Calculations on CsReO4 (I41/a) with r2SCANh yield an atomic volume of 21 Å³/atom.
With r2SCAN+rVV10, we obtain for Rb5Nb4VO15 (Pma2) an atomic volume of 15 Å³/atom.
Calculations on ScRh3C (Pm-3m) with DFT-r2SCAN yield an atomic volume of 13 Å³/atom.
Calculations on CsBSe3 (P21/c) with DFT-r2SCAN yield an atomic volume of 30 Å³/atom. As measured, it has a volume of 28.56 Å³/atom (diffraction).
With DFT-r2SCAN, we obtain for Ba2Mn2CuGaP4 (P-4m2) an atomic volume of 21 Å³/atom.
With r2SCAN+U, we obtain for Cs6FeMo2O10 (P-1) an atomic volume of 25 Å³/atom.
With PBE+U, we obtain for cubic CaCu3Mn4O12 (Im-3) an atomic volume of 10 Å³/atom. Experimentally, CaCu3Mn4O12 (Im-3) has a volume of 9.49 Å³/atom (diffraction).
With r2SCAN+rVV10, we obtain for orthorhombic CrO(OH) (Pmn21) an atomic volume of 8 Å³/atom. Experiment gives it a volume of 7.82 Å³/atom (diffraction).